Calculated properties

Calculations on Cu3In2AlO6 (C2/m) with MACE-MPA-0+D3(BJ) (machine-learned potential) yield a volume of 12.6 Å³/atom.

Calculations on SrPd2Ge2 (Fmmm, #69) with DFT (PBEsol) yield a volume of 19.4 Å³/atom.

Calculations on vacancy-ordered double perovskite Cs2TeBr6 with PET-OMAD-S (machine-learned potential) yield a volume of 35.8 Å³/atom. Experimentally, Cs2TeBr6 (Fm-3m) has a volume of 35.71 Å³/atom (diffraction).

With PBE+D3(BJ), we obtain for hcp Cu a volume of 11.3 Å³/atom. Measurements on Cu (Fm-3m) find a volume of 11.81 Å³/atom (diffraction).

With GFN1-xTB (tight binding), we obtain for ordered Si0.1Ge0.9 (Cm, #8) a volume of 24.1 Å³/atom.

With DFT (PBE), we obtain for WGe2 (I4/mmm) a volume of 15.6 Å³/atom.

With DFT-LDA, we obtain for Zn6P3I2Br (P31m, #157) a volume of 23.8 Å³/atom.

With MACE-MPA-0 (machine-learned potential), we obtain for RuOs3GeSn3 (P1, #1) a volume of 16.7 Å³/atom.

Calculations on Si3C (R3m, #160) with WC yield a volume of 14.5 Å³/atom.

Calculations on zinc-blende SnC (F-43m, #216) with DFT (PBE) yield a volume of 16.5 Å³/atom.

Calculations on ordered In0.5Ga0.5As (Pmn21, #31) with r2SCAN meta-GGA yield a volume of 25.5 Å³/atom.

Calculations on fluorite CaF2 with DFT (PBEsol) yield a volume of 13.3 Å³/atom. In the lab, it shows a volume of 13.59 Å³/atom (298 K, diffraction).

With PET-OMat-S (machine-learned potential), we obtain for Li3Mo2AlO6 (C2/m, #12) a volume of 9.5 Å³/atom.

With DFT (PBEsol), we obtain for RuO2 (Pa-3) a volume of 9.3 Å³/atom. In experiments on RuO2 (P42/mnm), the volume is 10.46 Å³/atom (diffraction).

Calculations on TiCuAl4 (P4/nmm, #129) with PET-OMAD-S (machine-learned potential) yield a volume of 17.7 Å³/atom.

With MACE-MPA-0 (machine-learned potential), we obtain for ScGaO3 (R32, #155) a volume of 11.0 Å³/atom.